Computed values

## SnBaCs2I6 (P4/m)
DFT (PBEsol) results
volume: 49.5 Å³ per atom

## ZrN (P63/mmc), -1% uniaxial strain along [0001]
SevenNet-l3i5 (machine-learned potential) results
volume: 12.2 Å³ per atom
lab value: unstrained ZrN (Fm-3m): volume = 11.99 Å³/atom (diffraction)

## SrSnZr2O6 (P4/mmm)
SevenNet-l3i5 (machine-learned potential) results
volume: 14.8 Å³ per atom

## ordered Sn0.5Ge0.5Se (Pmc21), +0.75% (001) biaxial strain
rev-vdW-DF2 results
volume: 25.6 Å³ per atom

## C40 MoSi2
PET-OMat-S (machine-learned potential) results
volume: 13.5 Å³ per atom
lab value: MoSi2 (I4/mmm): volume = 13.42 Å³/atom (diffraction)

## GaAlAs2 (P3m1)
r2SCAN meta-GGA results
volume: 22.8 Å³ per atom

## CrNaOF3 (P21)
PBE+U results
volume: 13.7 Å³ per atom

## fcc Cd
WC results
volume: 20.7 Å³ per atom
lab value: Cd (P63/mmc): volume = 21.59 Å³/atom (diffraction)

## Ga5N2Sb3 (Imm2), at 3 GPa
r2SCAN meta-GGA results
volume: 18.2 Å³ per atom

## 6H-SiC, -1.2% (11-20) biaxial strain
GFN1-xTB (tight binding) results
volume: 11.1 Å³ per atom
lab value: unstrained SiC (6-layer polytype, P63mc): volume = 10.36 Å³/atom (diffraction)

## MnP-type IrSi (Pnma)
MACE-MPA-0 (machine-learned potential) results
volume: 14.4 Å³ per atom
lab value: volume = 13.99 Å³/atom (diffraction)

## Be2CuAs2 (P-3m1)
MACE-MPA-0 (machine-learned potential) results
volume: 14.9 Å³ per atom

## Te-I
DFT-LDA results
volume: 31.0 Å³ per atom
lab value: volume = 33.94 Å³/atom (diffraction)

## Si3GeSn2 (Imm2), +1% biaxial strain in the (001) plane
DFT-LDA results
volume: 24.1 Å³ per atom

## Ni3PtSiGe3 (Pm), -3% (001) biaxial strain
DFT (PBE) results
volume: 13.9 Å³ per atom

## ZnSnCd2O4 (Pmm2), -0.5% uniaxial strain parallel to [001]
DFT-LDA results
volume: 15.0 Å³ per atom